* monoclinic Al3GaBP5 (Cm, #8), ε_[001] = +1%, uniaxial: DFT (r2SCAN) computed energy gap 1.36 eV
* Mn2Ga2Si (P-3m1), no spin: mBEEF average DOS within approximately ±0.4 eV of the Fermi level 1.244 states/eV per atom
* CaH2 (P4/nmm): hybrid DFT (HSE06) bulk modulus B_0 45 GPa
* monoclinic YCuS2 (C2/m, #12): DFT (r2SCAN) v_t (polycrystal) 2.795 km/s, Debye temperature derived from elastic moduli 339.1 K
* alpha-KrF2 (I4/mmm): vdW-DF2 CBM effective mass 1.02 m_e
* orthorhombic Sc8Ru6CoRh (Cmmm, #65): MS1 computed energy gap 0.00 eV
* tetragonal YPdSn2 (P4/nmm, #129): DFT (r2SCAN) lowest q = 0 optical phonon frequency ν_opt (minus sign if imaginary) 48.48 1/cm
* orthorhombic Co5Ni3Fe2 (Amm2, #38): hybrid DFT (HSE06) average DOS within approximately ±0.2 eV of the Fermi level 0.336 states/eV per atom, degree of spin polarisation around E_F -32.48 %, highest spin moment of any atom 3.224 μ_B
* triclinic C8H16N2O8S2 (P-1, #2): rVV10 (remark: doubtful: the cell isn't fully relaxed) hole conductivity effective mass (directional harmonic mean) 8.549 m_e
* Ta3Co3Cu4 (P3m1): EAM (force field) bulk modulus B_0 144 GPa
* hexagonal ScAgZn4 (P6_3mc, #186): PET-OMAD-S (machine-learned potential) V/N 15.4 Å3/atom
* Ca3VN3 (Cmcm): GW (G₀W₀@HSE06) computed energy gap 1.93 eV
* InBi (P-6m2): PET-OMAD-S (machine-learned potential) (remark: doubtful: it relaxed to a cell whose proportions differ from the given one's by over 8%) V/N 28.4 Å3/atom; vs lab value: InBi (P4/nmm): volume = 29.88 Å³/atom (diffraction)
* monoclinic In3GaPAs3 (Cm, #8), +2% equibiaxial strain in (001), other strain components zero: DFT (r2SCAN) average nearest-neighbor distance 2.550 Å, shortest P–neighbor distance in the first coordination shell 2.420 Å, longest P bond length in the first coordination shell 2.625 Å
* cubic Mg7Sn (Fm-3m, #225), (001) in-plane biaxial strain of +3%: DFT (PBEsol) average DOS within approximately ±0.2 eV of the Fermi level 0.416 states/eV per atom, ΔE vs. the undeformed cell 6.777 meV/atom, mean in-plane stress σ_∥ (positive = tensile) 1.307 GPa
* CuPO3 (P42/mnm): DFT (PBEsol) average nearest-neighbor distance 1.647 Å
* Sr2Zr3O8 (C2/m): DFT (PBEsol) E_f -3.36 eV per atom
* Ac2SiI2 (P-3m1), +2% biaxial strain in the (0001) plane: r2SCANh computed direct band gap 1.071 eV
* tetragonal In4PSb3 (I-42m, #121): DFT (PBEsol) lowest q = 0 optical phonon frequency ν_opt (minus sign if imaginary) 40.86 1/cm
* monoclinic MoSeTe (Cm, #8): DFT (LDA) (remark: doubtful) CBM effective mass 0.56 m_e
* rhombohedral Co3PtCu (R3m, #160): DFT (r2SCAN) E_f 0.07 eV per atom
* 2H-CuGaO2: DFT (PBEsol) (remark: without LO-TO splitting) highest-frequency Γ mode without LO–TO splitting 749 1/cm; vs lab value: CuGaO2 (rhombohedral delafossite, R-3m): highest zone-centre phonon = 729 cm⁻¹ (Raman spectroscopy)
* CaCoF5 (C2/m), -3% biaxial strain in the (001) plane, other dimensions held: DFT (PBEsol) (remark: doubtful: the cell isn't fully relaxed) net magnetization 0.00 μB per atom
* trigonal TaMoCN (P3m1, #156), (0001) in-plane biaxial strain of +1%: DFT (r2SCAN) (0001) out-of-plane strain -0.454 %
* rhombohedral Sc3AlTe6 (R-3, #148): DFT (PBEsol) V/N 27.5 Å3/atom
* orthorhombic IrIn2 (Fddd, #70), uniaxial strain ∥ [100]: -2.25%, transverse dimensions constant: DFT (PBEsol) average DOS within approximately ±0.4 eV of the Fermi level 0.512 states/eV per atom, ΔE vs. the undeformed cell 6.545 meV/atom, stress along the uniaxial loading direction (positive for tension) -4.852 GPa
* trigonal LiTaO2 (P3m1, #156), P3m1 configuration, 38% heteroatomic pairs: SCAN average DOS within approximately ±0.4 eV of the Fermi level 0.252 states/eV per atom
* rhombohedral Al7NP6 (R3m, #160), fixed Ga7NP6 cell: DFT (r2SCAN) average nearest-neighbor distance 2.262 Å, average Al-site bond length (first coordination sphere) 2.308 Å
* Au5Al (P4/mmm), +0.8% biaxial strain in the (001) plane: r2SCAN+D3(BJ) average DOS within approximately ±0.2 eV of the Fermi level 0.279 states/eV per atom
* delafossite CuInO2 (R-3m, #166), ε_[1-100] = -1.5%, uniaxial: DFT (PBEsol) computed energy gap 0.35 eV
* Sn2LaTaO6 (R-3): hybrid DFT (HSE06) V/N 15.4 Å3/atom
* NiAu5 (P2/m): DFT (PBEsol) mean bond length between the Ni site and its 12 nearest neighbours 2.812 Å